Formula	Symmetry	Functional	Remark	Result	lab value
Mn3CoSb2Te2	No. 10	r2SCAN+rVV10	-	largest atomic magnetic moment 4.05 μ_B; μ_0M_s 0.91 T; Fermi-level spin polarization magnitude 33 %; energy change from FM to the most stable non-FM ordering 5 meV per magnetic atom	-
magnesium manganese nitride (MgMnN2)	No. 141	r²SCAN	-	largest atomic magnetic moment 2.75 μ_B; μ_0M_s 0.95 T; Fermi-level spin polarization magnitude 96 %; energy change from FM to the most stable non-FM ordering 6.7 meV per magnetic atom	-
neptunium nickel rhodium boride (Np2Ni13Rh8B6)	No. 225	r²SCAN	the magnetic order is undecided	largest atomic magnetic moment 2.28 μ_B; μ_0M_s 0.03 T; Fermi-level spin polarization magnitude 44 %; energy change from FM to the most stable non-FM ordering -97.1 meV per magnetic atom	-
potassium ferrite	No. 62	r2SCAN+U	-	largest atomic magnetic moment 3.65 μ_B; μ_0M_s 0.00 T; energy change from FM to the most stable non-FM ordering -360.8 meV per magnetic atom	KFeO2 (Pbca): ordered moment = 3.91 μB (for Fe, neutron powder diffraction)